Computed values

[revTPSS] D023 Al₃Hf: a-axis lattice constant = 3.969 Å, unit cell dimension c = 17.038 Å; vs observed: a = 3.988, c = 17.157 Å (diffraction)